With r²SCAN, we obtain for cubic double perovskite Ba2ScTaO6 a magnetic moment of 0.00 Bohr magnetons per atom.
Calculations on beta-SbO2 in C2/c with HSE06 yield a theoretical energy band gap of 3.50 eV. When SbO2 (Pna21) is measured, the band gap is 3.26 eV (powder, UV-vis absorption at room temperature).
Calculations on CsAu3Te2 in P-3m1 with r²SCAN+rVV10 yield a density of 8.14 g/cm³, a decomposition energy ΔEd (compound minus competing phases) of 40 meV per atom and an E_coh per atom of 3.25 eV/atom.
With r²SCAN+rVV10, we obtain for nepheline (NaAlSiO4) in P63 a static k value of 6.8. Experimentally, it has a static permittivity of 6.82 (nepheline, natural mineral).